Calculated properties

Cd$_3$HgZn$_2$S$_6$ (Cm) / r2SCAN / computed band gap 1.4 eV
HfTi$_2$VSi$_4$ (Pmmm) / BLYP / density of states within about 0.2 eV of the Fermi level 0.611 states/eV per atom
W2MoS3Se3 (Cm), +1.6% biaxial strain in the (001) plane / PBE+D3(BJ) / computed band gap 0.9 eV
Mn$_2$ReCSn (P4/mmm), +0.5% (001) biaxial strain / PBEsol / density of states within about 0.2 eV of the Fermi level 0.588 states/eV per atom / spin polarisation near the Fermi level -23.87 % / largest spin moment on one atom 1.345 μB / energy relative to the unstrained cell 1.054 meV/atom / mean in-plane stress, positive in tension 2.849 GPa
ordered Ge$_{1.5}$Si$_{1.5}$N$_4$ (C2), +2.4% [100] uniaxial strain / PBE / volume 11 Å³ per atom
CaSc$_2$Sn$_2$ (P4mm), under an applied pressure of 6 GPa / PET-MAD-S 1.6 (machine-learned potential) / volume 30 Å³ per atom
Pb$_3$S$_2$Se (P-3m1), +0.75% [11-20] uniaxial strain / MACE-MPA-0 (machine-learned potential) / volume 28 Å³ per atom
Ba$_2$Pd$_7$Hg$_3$O$_{14}$ (C2/m), +2.4% [001] uniaxial strain / PET-OMAD-S (machine-learned potential) / volume 14 Å³ per atom; vs experiment: unstrained Ba2Pd7Hg3O14 (C2/m): volume = 13.79 Å³/atom (diffraction)
lead ruthenium hafnium oxide (Pb2RuHfO6) (I4/m, tetragonal) / LDA / density of states within about 0.2 eV of the Fermi level 0.399 states/eV per atom / spin polarisation near the Fermi level -46.05 % / largest spin moment on one atom 1.106 μB
KCoF$_3$ (P4/mmm) / r2SCAN / volume 13 Å³ per atom; vs experiment: KCoF3 (Pm-3m): volume = 13.49 Å³/atom (diffraction)
NbMoCo6 (P-6m2) / r2SCAN / formation energy 0.1 eV per atom
Ga$_3$Al$_3$N$_4$Sb$_2$ (P3m1) / rev-vdW-DF2 / density of states within about 0.4 eV of the Fermi level 0.206 states/eV per atom
Ni2In-type Cu$_2$In / PW91 (remark: doubtful: it includes the strain energy of another functional's geometry) / formation energy 0.1 eV per atom; vs experiment: formation enthalpy = -24 kJ/mol, or -0.0829 eV/atom (η)
rock salt SrTe, +0.8% (001) biaxial strain / LDA (remark: doubtful) / electron effective mass 0.33 electron masses
BaSrTiRuO6 (P4mm), -2.25% biaxial strain in the (110) plane / PBE / strain normal to the (110) plane 1.587 %
Ga$_6$N$_5$P (P3m1) / PBE+D3 / volume 13 Å³ per atom
trigonal Se (P3$_2$21) / rev-vdW-DF2 / hole mass (harmonic mean over directions) 0.249 m_e; vs experiment: hole mass = 1.4 m_e (trigonal, density-of-states)
Be$_3$Ga (P-6m2) / PBEsol / density of states within about 0.2 eV of the Fermi level 0.204 states/eV per atom
orthorhombic Al3Cu3MoW (Pmm2, no. 25), +1.6% strain along the [100] axis, no transverse cell relaxation / LDA / density of states within about 0.2 eV of the Fermi level 0.523 states/eV per atom
PdAg$_3$ (I4/mmm), +3% [001] uniaxial strain, lateral dimensions fixed / PBEsol / computed band gap 0.0 eV
ordered NbS$_{1.5}$Se$_{0.5}$ (P3m1) / PBE+D3(BJ) / formation energy -1.1 eV per atom
SrZn2Ge2 (I4/mmm), +2% uniaxial strain along [100], other dimensions held / r2SCAN / density of states within about 0.2 eV of the Fermi level 0.178 states/eV per atom / energy relative to the unstrained cell 2.645 meV/atom / uniaxial stress, positive in tension 2.072 GPa
Li2VCrO4 (C2/m), -1.5% uniaxial strain along [001] / PBE / longest distance from O to its first shell of neighbours 2.136 Å / mean transverse strain 0.299 %
CoNi$_2$Fe (P4/mmm) / PBEsol / magnetic moment 1.4 μB per atom